Calculated properties

RuAl [P213, No. 198] / HISS / mean atomic volume 13.5 Å3/atom [lab value: RuAl (Pm-3m): volume 13.39 Å³/atom (diffraction)]
Zr2VSi2 [P4/mbm, No. 127] / DFT (r2SCAN) / mean atomic volume 16.9 Å3/atom